First-principles data

Rb2HfIBr5 (I4mm) (+2.25% shear strain between [110] and [001]) was studied in DFT (PBEsol), where its calculated VBM–CBM gap equals 2.60 eV.
CaPd2P2 (P4/mmm) was studied in HSE06 hybrid DFT, where its C33 equals 231.9 GPa, its C44 equals 33.10 GPa, its polycrystalline Poisson's ratio ν (Hill average) equals 0.320, its longitudinal wave velocity of the polycrystalline aggregate equals 5.278 km/s, its isotropic aggregate V_S equals 2.717 km/s and its Debye temperature derived from elastic moduli equals 353.6 K. Experiment gives CaPd2P2 (I4/mmm) a Debye temperature of 278 K (single crystal, calorimetric, relaxation calorimetry).
Within r2SCAN meta-GGA, BaZn (Pm3̄m) is found to have an a-axis length of 4.080 Å, a mass per unit volume of 4.955 g/cm3, a mean nearest-neighbour distance of 3.534 Å and a closest interatomic contact involving zinc of 3.534 Å. As measured, it has a = 4.09 Å (CsCl type).
Within HSE06 hybrid DFT, BaCdH₂O₂At₂ (Cm) is found to have a wavenumber of the lowest-lying optical phonon at the Brillouin zone centre (negative if imaginary) of 27.97 cm-1.
Within r2SCAN meta-GGA, MgRh₃B (Amm2) is found to have a calculated VBM–CBM gap of 0.00 eV.
CdO (R3m) was studied in N12 (remark: without LO-TO splitting), where its highest-frequency Γ mode without LO–TO splitting equals 458 cm-1. In experiments on CdO (rocksalt, Fm-3m), the highest zone-centre phonon is 262 cm⁻¹ (infrared measurements).
Within DFT (PBEsol), BaAlSiF (P4/nmm) is found to have a C44 of 38.25 GPa, a polycrystalline Poisson's ratio ν (Hill average) of 0.260, a longitudinal wave velocity of the polycrystalline aggregate of 4.793 km/s, an isotropic aggregate V_S of 2.731 km/s and a Debye temperature derived from elastic moduli of 326.9 K.
Within DFT-LDA, IrRh₄Al₅ (P4/m) is found to have a density of states N(E) averaged over approximately E_F ± 0.2 eV of 0.303 states/eV per atom.
Within HSE06 hybrid DFT, In₄AlGaP₄Sb₂ (P1) is found to have a wavenumber of the lowest-lying optical phonon at the Brillouin zone centre (negative if imaginary) of 49.95 cm-1.
Within HSE06 hybrid DFT, FeCo₂AlC (P4/mmm) (+2% biaxial strain in the (100) plane) (remark: doubtful: the reference from which the result counts may be unsound) is found to have an energy relative to the unstrained structure of -24.31 meV/atom and a mean in-plane stress σ_∥ (positive = tensile) of 5.047 GPa.
Within MACE-MPA-0 (machine-learned potential), Hf₂CrMn₃ (R3̄m) is found to have a compression modulus of 182 GPa.
Fr₃CsBr₄Cl₄ (Amm2) was studied in HSE06 hybrid DFT (remark: doubtful), where its harmonic average of the effective mass of holes over crystal directions equals 1.887 m0.
orthorhombic Cu2GeSe3 (Imm2) (-0.5% biaxial strain in the (010) plane) was studied in HSE06 hybrid DFT, where its energy relative to the unstrained structure equals 0.404 meV/atom and its mean in-plane stress σ_∥ (positive = tensile) equals -0.605 GPa.
Within DFT (PBEsol), Na2PdO2 (R-3m) is found to have a formation energy of -0.70 eV atom⁻¹.
Ca₂SCl₂ (P3̄m1) was studied in rVV10, where its formation energy equals -2.52 eV atom⁻¹.
ordered Hf₀.₅Zr₀.₅O₂ (Pmn2₁) (-1.5% uniaxial strain along [100]) was studied in r2SCAN meta-GGA, where its mean atomic volume equals 9.9 Å³/atom.
Within vdW-DF, Ni6Zn2N (P4/mmm) (remark: doubtful: it includes the strain energy of another functional's geometry) is found to have a formation energy of -0.14 eV atom⁻¹.
CaMgZnAl (F-43m) was studied in HSE06 hybrid DFT, where its C44 equals 42.79 GPa, its polycrystalline Poisson's ratio ν (Hill average) equals 0.238, its longitudinal wave velocity of the polycrystalline aggregate equals 5.136 km/s, its isotropic aggregate V_S equals 3.012 km/s and its Debye temperature derived from elastic moduli equals 357.3 K.
Within CAM-B3LYP, BeAg₂TiSe₄ (I4̄) is found to have a calculated smallest direct gap of 5.110 eV.
La₂Cu₂GeGa (P6̄m2) was studied in PET-OMat-S (machine-learned potential), where its Hill shear modulus equals 20.97 GPa, its polycrystalline Young's modulus (Hill) equals 56.80 GPa, its C11 equals 108.7 GPa, its C12 equals 59.98 GPa, its C13 equals 49.55 GPa and its C33 equals 70.42 GPa.
Within DFT (PBEsol), AuSnAs (P3m1) is found to have a C13 of 77.88 GPa, a C33 of 112.8 GPa, a C44 of 52.39 GPa, a polycrystalline Poisson's ratio ν (Hill average) of 0.365, a longitudinal wave velocity of the polycrystalline aggregate of 3.369 km/s and an isotropic aggregate V_S of 1.554 km/s.
Within SevenNet-0 (machine-learned potential), Na6AgAuO2 (P-6m2) is found to have a C44 of 3.09 GPa, a polycrystalline Poisson's ratio ν (Hill average) of 0.322, a longitudinal wave velocity of the polycrystalline aggregate of 2.791 km/s, an isotropic aggregate V_S of 1.430 km/s and a Debye temperature derived from elastic moduli of 164.4 K.
Hf2PdAu (Fm-3m) was studied in HSE06 hybrid DFT, where its mean atomic volume equals 19.0 Å³/atom.
MgHg₄STe₄ (I4̄m2) (-1.5% biaxial strain in the (001) plane) was studied in HSE06 hybrid DFT, where its mean atomic volume equals 32.7 Å³/atom.